DFT results

GGA-PBE predicts that Bi1 In1 Ni2 (Pmn2_1) has a lattice constant a of 4.078 Å, a lattice constant b of 6.553 Å, a lattice constant c of 5.356 Å, a density of 10.24 g/cm³, a mean distance to the nearest neighbour of 2.638 Å and a shortest distance from In to its first shell of neighbours of 2.670 Å.
rev-vdW-DF2 predicts that B2 AlRu (Pm-3m) has a bulk modulus of 211 GPa. Measurements on it find a bulk modulus of 208 GPa.
GGA-PBE predicts that KNbO3 (Pm-3m) has a calculated band gap of 1.57 eV.
GGA-PBEsol predicts that Zr5SiN8 (R-3m) (at 10 GPa) has a lattice constant a of 6.309 Å, a lattice constant c of 14.65 Å, a density of 5.883 g/cm³, a mean distance to the nearest neighbour of 2.009 Å and a mean distance from the Zr site to its first shell of neighbours of 2.125 Å.
PET-MAD-S 1.6 (machine-learned potential) gives niobium arsenide (P6_3mc) (remark: doubtful: it relaxed to a cell whose proportions differ from the given one's by over 8%) a volume of 21.9 Å³ per atom. Experiment gives NbAs (I41md) a volume of 17.39 Å³/atom (diffraction).
GGA-PBEsol predicts that strontium lanthanum gallate (I4mm) (remark: without LO-TO splitting) has a highest zone-center phonon of 648 cm⁻¹. Measurements on SrLaGaO4 (alloy, I4/mmm) find a highest zone-centre phonon of 663.2 cm⁻¹ (300 K, infrared reflectance fit).
LAK gives Ga4 O4 Se1 Te1 (Cmmm) (remark: doubtful: it includes the strain energy of another functional's geometry) a formation energy of -1.00 eV per atom.
GGA-PBEsol predicts that LiCaAlF6 (P-31c) (-0.75% biaxial strain in the (0001) plane) has a strain normal to the (0001) plane of 0.740 %.
GGA-PBEsol gives C1 N1 Ta1 V1 (P3m1) (+1.5% biaxial strain parallel to (10-10)) a calculated band gap of 0.00 eV.
PBEsol+D3 gives 4H-silicon carbide (P6_3mc) (remark: doubtful: it includes the strain energy of another functional's geometry) an energy relative to the P3m1 structure of -0.12 meV/atom.
PW91 predicts that Ge3 N8 Si1 Sn2 (Cm) ([001] axis strained uniaxially by -1.2%) has an electron effective mass of 0.17 electron masses.
DFT-LDA gives corundum-type indium oxide a calculated smallest direct gap of 1.185 eV. In experiments on In2O3 (Ia-3), the optical gap is 3.7 eV (roughly, the onset of strong absorption, above a weak onset, at an unstated temperature).